formula & space group & system & theory & cell volume per atom [Å^3/atom] & expt. \\
\hline
PbZr3 & P6_3/mmc, #194 & - & HSE06 hybrid DFT & 22.7 & - \\
Cd2Zn3S2Te3 & R3m & +2.4% biaxial strain in the (0001) plane & HSE06 hybrid DFT & 28.5 & - \\
ZnTiSc & P4/nmm, #129 & - & PET-OMAD-S (machine-learned potential) & 17.8 & - \\
Zn3HgCdS5 & Imm2, #44 & - & PET-OMAD-S (machine-learned potential) & 21.4 & - \\
Zn3Ba2 & R-3m, #166 & - & r2SCAN+SOC & 33.4 & - \\
RuMgO4 & Pnc2, #30 & -0.8% biaxial strain in the (001) plane & SevenNet-0 (machine-learned potential) & 10.9 & - \\
AlGaB2P4 & Pm, #6 & -1.6% biaxial strain in the (100) plane & DFT-LDA & 15.0 & - \\
Ba2HgTe2F2 & P-4m2 & - & DFT (PBEsol) & 27.3 & - \\
Zn6CdSe7 & R3m, #160 & - & r2SCAN meta-GGA & 23.5 & - \\
Zn3AuSr & Fmm2, #42 & - & PET-OMat-S (machine-learned potential) & 21.5 & - \\
Nb2SiSb3 & P-4m2 & - & MS2 & 19.9 & - \\
AlB2-type titanium diboride & - & - & HISS & 8.3 & volume = 8.59 Å³/atom (diffraction) \\
Zn4CdSeTe4 & R3m, #160 & +1.2% biaxial strain in the (10-10) plane & HSE06 hybrid DFT & 29.4 & - \\
InAl4Sb3As2 & I-4m2 & - & r2SCAN meta-GGA & 27.8 & - \\
CsC2O2 & C2/m, #12 & -1.2% uniaxial strain along [010] & r2SCAN meta-GGA & 18.8 & - \\
LaNa2CsCl6 & R3, #146 & - & DFT (PBEsol) & 30.3 & - \\
Cr3W2Si & Amm2, #38 & - & HSEsol & 12.6 & - \\
ZnNiCaSi2 & I-4m2, #119 & - & HSE12s & 16.3 & - \\
CuMg2Si2 & P4/mbm, #127 & - & HSE06 hybrid DFT & 16.7 & - \\
CsSrBi & P4/nmm & - & r2SCAN+rVV10 & 49.2 & - \\
galena (lead monosulfide) & Fm-3m, #225 & +1% uniaxial strain along [110] & DFT-LDA & 25.1 & unstrained PbS (Fm-3m): volume = 26.15 Å³/atom (diffraction) \\
W6GeSi2 & P-62m, #189 & - & HSE06 hybrid DFT & 14.8 & - \\
Au4LaSr & Cmmm, #65 & - & PET-OMat-S (machine-learned potential) & 25.7 & - \\
SnGaMg6 & P4/mmm, #123 & - & optB88-vdW & 21.4 & - \\